Calculated properties

| Crystal | Space group | Case | Theory | Remark | Result | observed |
|---|---|---|---|---|---|---|
| Sc₂SbBi | P6₃/mmc | 1.5 GPa | PBEsol | - | calculated VBM–CBM gap 0.0 eV | - |
| RbKS₅ | Cm | - | r2SCAN | - | calculated VBM–CBM gap 1.8 eV | - |
| Ti5S2Se6Te2 | P3m1 | +1% biaxial strain in the (0001) plane | vdW-DF3-opt2 | - | volume per atom 22 A^3/atom | - |
| Ba₂Cu₂CoO₂S₂ | I4/mmm | 9 GPa | PBEsol | - | lattice constant a 3.768 Å; c 19.02 Å; density ρ 6.847 g/cm³; mean nearest-neighbour distance 2.248 Å; smallest first-neighbour distance of oxygen 1.884 Å; longest center-to-vertex distance in the O coordination polyhedron 1.884 Å | Ba2Cu2CoO2S2 (I4/mmm) at ambient pressure: a = 4.064, c = 18.887 Å (298 K, time-of-flight neutron powder diffraction) |
| HgZn₃SeTeS₂ | Pmm2 | - | LAK | doubtful: it includes the strain energy of another functional's geometry | ΔHf -0.7 eV atom⁻¹ | - |
| Fe₄Al₃ | I4/mmm | +3% uniaxial deformation along [001] | LDA | - | total magnetic moment per atom 1.1 Bohr magnetons per atom | - |
| AlBN₂ | Cm | under biaxial strain of +1% in the (010) plane | rev-vdW-DF2 | - | longest center-to-vertex distance in the Al coordination polyhedron 2.144 Å; strain perpendicular to the (010) plane -0.199 % | - |
| cubic perovskite SrFeO3 | Pm-3m | - | PBEsol | - | volume per atom 11 A^3/atom | - |
| β1-Cu₃Al | Fm3̄m | -0.75% uniaxial deformation along [111] | PET-OMat-S (machine-learned potential) | without LO-TO splitting | highest-frequency Γ mode without LO–TO splitting 295 1/cm | - |
| Ta₂VRh | P4/mmm | - | HSE06 | - | ΔHf -0.4 eV atom⁻¹ | - |
| ScInAl₂O₆ | P3̄m1 | - | LDA | - | calculated VBM–CBM gap 3.0 eV | - |
| lithium fluorosulfate | C2/m | under biaxial strain of -1.5% in the (001) plane | rVV10 | - | total energy per atom referenced to zero strain 1.024 meV/atom; mean biaxial stress (tension positive) -0.882 GPa | - |
| NaLiZnS₂ | P3m1 | - | PBEsol | - | calculated Eg (direct) 1.835 eV | NaLiZnS2 (alloy, P-3m1): band gap = 3.41 eV (UV-Vis transmission) |
| InGa₂Al₂As₅ | Cm | - | PET-OMat-S (machine-learned potential) | - | B0 60 GPa | - |
| HfZrTi2S8 | P3m1 | -2% uniaxial strain along [11-20] | rev-vdW-DF2 | - | calculated VBM–CBM gap 0.2 eV | - |
| Ta₆CN₅ | Amm2 | - | PBEsol | - | lowest zone-center optical phonon frequency (negative if imaginary) 139.4 1/cm; dimensionless electron–phonon coupling λel-ph 0.241; electron mean free path at room temperature 15.17 nm | - |